Formula & Space group & Theory & Result & observed \\
\hline
Sc2H2FBr3 & P3m1, #156 & PBEsol & calculated band gap 2.87 eV & - \\
manganese diantimonide & I4/mcm, #140 & r2SCAN & density of states within about 0.4 eV of the Fermi level 0.490 states/eV per atom; spin polarisation near the Fermi level -14.61 %; highest zone-centre vibration of the computed cell 188.3 cm⁻¹; largest spin moment on one atom 3.876 μB & MnSb2 (Pnnm): ordered moment 2.7 μB (for Mn, 4 K, powder neutron diffraction) \\